Cu3Au-type Pt3In, (111) surface, t_film = 6.9 Å | HSE06 | calculated band gap: 0.00 eV [measured: bulk Pt3In (Cu3Au type, Pm-3m): band gap = 0 eV (a metal, no gap)]
BaBF5 (space group Pmn2_1), (100) surface, t_film = 9.9 Å | r2SCAN | surface formation energy: 0.40 J m-2
Hf4Ir3Cu (space group Pmm2), Zn dopant on a Cu site (Zn_Cu), 1 in every 4 substituted | PBEsol | electronic DOS in a window of about ±0.4 eV centered on the Fermi energy: 0.617 states/eV per atom
HfAuN, thin film exposing the (010) face, around 10 Å in thickness, indices relative to the ordered structure's axes | rVV10 | electronic DOS in a window of about ±0.2 eV centered on the Fermi energy: 0.311 states/eV per atom
TaCuZn2 (space group P4/mmm), (110) surface, t_film = 5.9 Å | HSE06 | work function: 4.23 eV
alpha-tantalum, Y at a substitutional site (Y_Ta), 1 in every 32 substituted | HSE06 | electronic DOS in a window of about ±0.4 eV centered on the Fermi energy: 1.073 states/eV per atom
Sn2Si3C2Ge3 (space group I-4m2), In dopant on a Si site (In_Si) (next to 4 C), 1 in every 15 substituted | PBEsol | ΔE_sub: -0.70 eV
AgHgPS4 (space group Pc), Te substituting for S (site 1 of 4), 1 in 16 | HSE06 | calculated widest DOS gap near the Fermi level E_F: 2.336 eV | calculated highest occupied to lowest unoccupied eigenvalue gap: 2.336 eV [measured: undoped AgHgPS4 (Pc): band gap = 2.63 eV (optical band gap)]
LiCaAs (space group P4/nmm) | PBEsol | calculated band gap: 0.91 eV
TiSn4Se10 (space group P-3m1) | r²SCAN+rVV10 | calculated widest DOS gap near the Fermi level E_F: 0.359 eV | calculated highest occupied to lowest unoccupied eigenvalue gap: 0.359 eV
CaCuAl (space group Pnma) | HSE06 | electronic DOS in a window of about ±0.4 eV centered on the Fermi energy: 0.301 states/eV per atom
TiNbMoCo (space group Imm2) | r2SCAN | volume per atom: 15.0 Å³ per atom
Sb6SeS5 (space group P1) | rev-vdW-DF2 | ΔE_mix vs. Imm2 SbSe and Imm2 SbS: 3.467 meV per atom
Mg3IrCu2 (space group P-3m1) | r²SCAN+SOC | E_form: -0.18 eV atom⁻¹
PtNi4CuAl6 (space group P4mm), neutral vacant Ni site (Va_Ni) (site 2 of 4), 24 atoms per supercell, pure elements as reference | r2SCAN | defect formation enthalpy ΔH_f: 1.49 eV
InGa3Sb4 (space group R3m), neutral vacant Sb site (Va_Sb) (site 5 of 8), 48 atoms per supercell, pure elements as reference | LDA (remark: doubtful: it includes the strain energy of another functional's geometry) | defect formation enthalpy ΔH_f: 2.13 eV
Ti2WIn (space group P4/mmm), neutral Ti antisite on the In site (Ti_In), supercell of 32 atoms | HSE12 | electronic DOS in a window of about ±0.4 eV centered on the Fermi energy: 0.423 states/eV per atom
SrZnOTe (space group Cmc21) | PBEsol | polycrystalline transverse sound velocity: 2.065 km/s | Debye temperature from elastic wave velocities: 241.5 K
Cu3Au-type MgPt3 | r2SCAN | E_form: -0.63 eV atom⁻¹ [measured: formation enthalpy = -178 kJ/mol (at 298 K, by solution calorimetry)]
CdAl4Sb2As2Se (space group Pm) | MACE-MPA-0 (machine-learned potential) | volume per atom: 27.0 Å³ per atom
Hf15NbRh4Zn4 (space group I4mm) | HISS | electronic DOS in a window of about ±0.4 eV centered on the Fermi energy: 0.445 states/eV per atom
LaAu2AgAl2 (space group P-3m1), neutral C interstitial (C_i), 24 atoms per supercell, pure elements as reference | BEEF-vdW (remark: doubtful: it includes the strain energy of another functional's geometry) | defect formation enthalpy ΔH_f: 1.45 eV
La3Co3Sb (space group P63/m), (0001) surface, 8.5 Å film | r2SCAN (remark: doubtful) | surface formation energy: 1.13 J m-2
hexagonal perovskite barium nickelate, Sb dopant on a Ni site (Sb_Ni), 1 in every 12 substituted | HSE06 | M_tot per cell: 1 μB | highest spin magnetic moment among all atomic sites: 0.426 μB
InZnVF6 (space group P312), (11-20) surface, t_film = 5.3 Å | PBEsol | VBM depth below vacuum: 4.31 eV
MgMo2Si2 (space group P4/mbm), neutral Mo vacancy, 30-atom cell, from the pure elements | r²SCAN-L (remark: doubtful: it includes the strain energy of another functional's geometry) | defect formation enthalpy ΔH_f: 1.82 eV
Hf2NbAl (space group Cmcm) | PBEsol | electronic DOS in a window of about ±0.2 eV centered on the Fermi energy: 0.795 states/eV per atom | Hill-averaged shear modulus G_H: 51.20 GPa | Young's modulus (Voigt–Reuss–Hill average): 135.7 GPa | Poisson's ratio from the Hill-averaged bulk and shear moduli: 0.325 | polycrystalline P-wave velocity: 4.332 km/s | polycrystalline transverse sound velocity: 2.205 km/s
CdI2-type zirconium ditelluride, Pb dopant on a Zr site (Pb_Zr), 25% Pb substitution | r²SCAN+rVV10 | unit-cell parameter a: 4.118 Å | c lattice constant: 6.532 Å | doped-site bond distance d_avg, averaged over the 6 nearest neighbours: 3.088 Å | ΔV/V (per-atom volumes): 3.613 %
TiCoSi4 (space group R-3m) | r2SCAN | volume per atom: 14.4 Å³ per atom
BaAlGe (space group P-6m2), neutral vacant Al site (Va_Al), supercell of 24 atoms | r2SCAN | electronic DOS in a window of about ±0.4 eV centered on the Fermi energy: 0.488 states/eV per atom
3R-silver aluminate, (10-10) surface, t_film = 5.8 Å | PET-MAD-S 1.6 (machine-learned potential) | surface formation energy: 2.60 J m-2
magnesium telluride (space group R-3m), Bi dopant on a Mg site (Bi_Mg), 1 in every 14 substituted | r²SCAN+D3(BJ) | ΔE_sub: 2.81 eV